Simulation summary

Formula & Symmetry & System & Method & Remark & Result & experiment \\
\hline
ordered Sc₀.₂₅In₀.₂₅Al₀.₅N & P3m1, no. 156 & -2.25% biaxial strain in the (11-20) plane & LDA & - & hole effective mass (harmonic mean over directions) 0.742 m₀ & - \\
CaF2 & Fm-3m & - & AM05 & - & V/N 13.5 Å3/atom & volume 13.59 Å³/atom (diffraction) \\
ordered Ge₀.₅Si₀.₅O₂ & Cmmm, no. 65 & +0.8% uniaxial strain along [100] & revPBE+D3(BJ) & - & average electron effective mass 0.35 m₀ & - \\
Fe2PtPd & Pmmm & - & MACE-MPA-0 (machine-learned potential) & - & V/N 14.1 Å3/atom & - \\
W₃Mn & Pm-3n, no. 223 & - & PBEsol & doubtful & D(E) averaged from about 0.2 eV below to about 0.2 eV above E_F 1.017 states/eV per atom & - \\
double perovskite Ba₂FeMoO₆ & Fm-3m, no. 225 & - & r2SCAN & - & D(E) averaged from about 0.2 eV below to about 0.2 eV above E_F 0.181 states/eV per atom; spin polarization near E_F -100 %; maximum spin magnetic moment on a single atom 3.889 μ_B & ordered moment 4.1 μB (for Fe, give or take 0.1, at 10 K, by neutron diffraction, on a powder) \\
alpha-GaAsO₄ & - & +1.5% biaxial strain in the (11-20) plane & LDA & - & average electron effective mass 0.46 m₀ & - \\
HfSe₂ & - & nanosheet & PBE & - & calculated band gap E_g 0.92 eV & - \\
AuSbSSe & R3m, no. 160 & at 4 GPa & WC & - & calculated band gap E_g 0.24 eV & - \\
Sc₃V₃Tl₂C₂ & P-4m2, no. 115 & -1% biaxial strain in the (110) plane & PET-OMat-S (machine-learned potential) & - & ΔE vs. the undeformed cell 2.380 meV atom⁻¹; mean in-plane stress (negative in compression) -2.404 GPa & - \\
NiTeSe & P3m1 & -1% uniaxial strain along [0001] & PET-OMat-S (machine-learned potential) & - & V/N 20.3 Å3/atom & - \\
RbI & - & sheet & PBE & - & electron affinity (EA) 1.60 eV & - \\
FeNiCdPb & P4mm, no. 99 & - & r2SCAN & - & net magnetization 0.69 Bohr magnetons per atom & - \\
CoFe₄ & Fmmm, no. 69 & - & MEAM (force field) & - & V/N 11.6 Å3/atom & - \\
W4SSe7 & P3m1 & -3% uniaxial strain along [11-20] & MACE-MPA-0+D3(BJ) (machine-learned potential) & - & ΔE vs. the undeformed cell 11.86 meV atom⁻¹; uniaxial tensile stress (negative in compression) -6.404 GPa & - \\
rammelsbergite (NiAs₂) & Pnnm, no. 58 & +1.6% biaxial strain in the (001) plane, other dimensions held & r2SCAN & - & mean NN distance 2.382 angstrom; smallest first-neighbour distance of arsenic 2.382 angstrom; longest center-to-vertex distance in the As coordination polyhedron 2.477 angstrom & - \\
Pb₂HfSnO₆ & P4mm, no. 99 & - & PBEsol & - & average electron effective mass 0.35 m₀ & - \\
Al₃PAsSb & Cm, no. 8 & - & HSEsol & - & calculated smallest direct gap 1.514 eV & - \\
HfGeSi & Fdd2, no. 43 & - & PBEsol & - & E_form -0.57 eV per atom & - \\
InBPSb & R3m, no. 160 & - & PBE & - & aggregate shear-wave velocity V_S 2.929 km s⁻¹; Debye temperature from elastic constants 343.1 K & - \\
Li₂V₃InO₈ & C2/m, no. 12 & - & r2SCAN & - & maximum spin magnetic moment on a single atom 1.670 μ_B & - \\
ordered GaP₀.₅As₀.₅ & Cm, no. 8 & - & PBEsol & - & hole effective mass (harmonic mean over directions) 0.156 m₀ & - \\
Sr3MnO5 & I4/mcm & - & PBE+U & - & net magnetization 0.00 Bohr magnetons per atom & - \\
InAlO₃ & R-3c, no. 167 & - & LDA & - & calculated band gap E_g 2.24 eV & - \\
ordered Ga₀.₇₅Al₀.₂₅N & Pm, no. 6 & +1.5% shear strain between [010] and [001] & PBEsol & - & hole effective mass (harmonic mean over directions) 0.584 m₀; ΔE vs. the undeformed cell 0.872 meV atom⁻¹; tangential stress 1.673 GPa & - \\
ZrGa12 & Fm-3m & - & PBEsol & - & D(E) averaged from about 0.4 eV below to about 0.4 eV above E_F 0.393 states/eV per atom & - \\
GdCuSn & P6₃mc, no. 186 & +2% uniaxial strain along [1-100], other dimensions held & PBEsol & doubtful & D(E) averaged from about 0.2 eV below to about 0.2 eV above E_F 0.207 states/eV per atom; spin polarization near E_F 28.41 % & - \\
ordered In₀.₂₅Al₀.₇₅P & Pm, no. 6 & - & r2SCAN & - & V/N 21.7 Å3/atom & - \\
FePtPdNi & Cmmm, no. 65 & +1.5% biaxial strain in the (001) plane & PBE & - & calculated band gap E_g 0.00 eV & - \\
B2 AuZn & Pm-3m, no. 221 & +4.5% shear strain between [001] and [110] & MACE-MPA-0 (machine-learned potential) & without LO-TO splitting & maximum zone-center phonon frequency (no LO-TO splitting) 144 cm^-1 & - \\
ordered Cd₀.₅Zn₀.₅S₀.₅Se₀.₅ & P3m1, no. 156 & -3% biaxial strain in the (0001) plane, other dimensions held & PBEsol & - & average electron effective mass 0.09 m₀ & - \\
PbRuO4 & P-421m & -1% biaxial strain in the (100) plane & PBEsol & doubtful: the average over energy may be far from the value at the Fermi level itself, and can even change the other way & D(E) averaged from about 0.4 eV below to about 0.4 eV above E_F 0.432 states/eV per atom & - \\